Computed values

r²SCAN run on SnO (tin monoxide), ultrathin sheet, uniaxial Δa/a_0 = -1%, with a the shortest lattice vector finished: electron affinity = 2.36 eV
PBE+D3(BJ) run on WNbS3Se (space group Cm) finished: density of states within about 0.4 eV of the Fermi level = 0.427 states/eV per atom
LDA run on TaNbSe3Te (space group P3m1) finished: density of states within about 0.2 eV of the Fermi level = 0.916 states/eV per atom
AM05 run on Ba2TiSnO6 (space group P4/mmm), at 10 GPa finished: computed band gap = 2.00 eV
GGA-PBE run on ZrSi3O8 (space group P2/m) finished: density = 4.546 g/cm³, mean distance to the nearest neighbour = 1.835 Å, lattice constant a = 4.380 Å, lattice constant b = 2.833 Å, lattice constant c = 8.933 Å, β of the conventional cell = 90.20 °
GGA-PBEsol run on BPO4 (boron phosphate) (space group P1) finished: longest distance from O to its first shell of neighbours = 1.648 Å
r²SCAN run on W3Pd2Si4 (space group C2/m) finished: density = 11.34 g/cm³, mean distance to the nearest neighbour = 2.553 Å, lattice constant a = 12.46 Å, lattice constant b = 4.549 Å, lattice constant c = 4.666 Å, β of the conventional cell = 104.0 °
GGA-PBEsol run on HfO2 (space group P42/mnm), on the lattice of TiO2 finished: lowest optical phonon at the zone centre (negative if imaginary) = -220.5 cm⁻¹
revPBE+D3 run on MgTe (magnesium telluride) (space group P63mc) finished: mean electron effective mass = 0.18 m_e
r2SCAN+D3(BJ) run on 6H-zinc sulphide, initial space group P63mc, form 2 finished: volume = 19.3 Å³/atom; vs expt.: ZnS (4-layer polytype, P63mc): volume 19.81 Å³/atom (diffraction)
MACE-MPA-0 (machine-learned potential) run on AgAlSSe (space group R3m) finished: bulk modulus = 46 GPa
MACE-MPA-0 (machine-learned potential) run on Re2PtGa (space group Pmmm) finished: highest zone-centre vibration of the computed cell = 189.4 cm⁻¹
GW (G₀W₀@PBE) run on hexagonal YAlO3 (space group P63/mmc) finished: computed smallest direct gap = 5.939 eV
GGA-PBEsol run on TiCuAl2 (space group Pmn21) finished: density = 4.729 g/cm³, mean distance to the nearest neighbour = 2.588 Å, lattice constant a = 4.121 Å, lattice constant b = 5.276 Å, lattice constant c = 5.342 Å, mean distance from the Cu site to its 12 nearest neighbours = 2.745 Å
GGA-PBEsol run on In3Ga2AlAs6 (space group P3m1) finished: density = 5.228 g/cm³, mean distance to the nearest neighbour = 2.520 Å, lattice constant a = 4.142 Å, lattice constant c = 20.53 Å, mean distance from the As site to its 4 nearest neighbours = 2.548 Å
RPBE run on CaIn2P2 (space group P63/mmc) finished: formation energy = -0.61 eV/atom
GGA-PBEsol run on Ge2SnS2Se (space group Imm2) finished: formation energy = -0.30 eV/atom
PBE+D4 run on tetradymite-type Sb2SeTe2 (space group R-3m), +2.25% uniaxial strain along [11-20] finished: energy relative to the unstrained cell = 2.781 meV/atom, uniaxial stress, positive in tension = 1.296 GPa
SevenNet-l3i5 (machine-learned potential) run on Ba2SnRuO6 (space group P4/mmm) finished: shear modulus (Hill average) = 74.22 GPa, Young's modulus (Hill average) = 190.3 GPa, elastic constant C11 = 248.8 GPa, elastic constant C12 = 100.3 GPa, elastic constant C13 = 92.10 GPa, elastic constant C33 = 243.9 GPa
SCAN run on PdPtGeSi (space group P4mm) finished: density of states within about 0.2 eV of the Fermi level = 0.168 states/eV per atom, mean Fermi velocity = 8.509 10⁵ m/s
LDA run on Pt4S3Se5 (space group P3m1), biaxially strained by +1.2% in the (0001) plane finished: density of states within about 0.4 eV of the Fermi level = 0.228 states/eV per atom
PET-MAD-S 1.6 (machine-learned potential) run on TiPdSi2 (space group Pmn21), under uniaxial strain of +1% in the [100] direction finished: energy relative to the unstrained cell = 0.535 meV/atom, uniaxial stress, positive in tension = 1.197 GPa
LDA run on IrCo3 (space group P-6m2), biaxially strained by +2% in the (0001) plane finished: net magnetic moment = 1.14 μB/atom
r²SCAN run on NaBiTi2O6 (bismuth sodium titanate) (space group P4mm) (remark: without LO-TO splitting) finished: highest zone-center phonon frequency = 800 cm-1